{"formula": "Zn2HfO4", "sg": "Pbcn", "xc": "DFT-r2SCAN", "cell volume per atom [Å³ per atom]": 12.0}
{"formula": "Cr3MnB8", "sg": "R-3m", "xc": "DFT-r2SCAN", "cell volume per atom [Å³ per atom]": 7.8}
{"formula": "AuInO2", "sg": "R-3m", "xc": "DFT-r2SCAN", "formation energy per atom [eV per atom]": -1.17}
{"formula": "ZnV3O7", "sg": "Pnma", "xc": "PBEsol+DMFT at 600 K", "magnetic-ion character at the poorer band edge in DMFT, set to 0 if gapless or if a wide band determines the gap [%]": 81}
{"formula": "V4Mn3Ga", "sg": "Im-3m", "xc": "DFT-r2SCAN", "formation energy per atom [eV per atom]": -0.19}
{"formula": "Zr2RuO6", "sg": "Pca2_1", "xc": "DFT-r2SCAN", "net magnetic moment μ [μB per atom]": 0.00}
{"formula": "InTiO", "sg": "P-6m2", "xc": "DFT-r2SCAN", "cell volume per atom [Å³ per atom]": 17.2}
{"formula": "Ba2GeTe2Se2", "sg": "Pnma", "xc": "r2SCAN+rVV10", "cell volume per atom [Å³ per atom]": 34.8, "experiment": "Ba2GeTe2Se2 (P21/m): volume 33.13 Å³/atom (diffraction)"}
{"formula": "Li6Ni2CuN3", "sg": "P-3m1", "xc": "DFT-r2SCAN", "bulk modulus K [GPa]": 81}
{"formula": "LiZnAs", "sg": "P4/nmm", "xc": "DFT-r2SCAN", "density ρ [g/cm³]": 4.69, "E_hull (compound itself excluded from the hull) [meV per atom]": 75, "atomisation energy per atom [eV per atom]": 2.52, "experiment": "LiZnAs (zincblende, F-43m): density 4.58 g/cm³"}
{"formula": "Mg2MnVO4", "sg": "I-4m2", "xc": "r2SCAN+U", "maximum atomic magnetic moment μ_max [Bohr magnetons]": 4.16, "net magnetization [T]": 0.00, "magnetic energy difference ΔE = E_other − E_FM (lowest-energy other order) [meV per magnetic atom]": -123}
{"formula": "TiNbAsSe(011) surface", "sg": "Pmc2_1", "xc": "DFT-PBEsol", "E_surf [J/m²]": 1.19}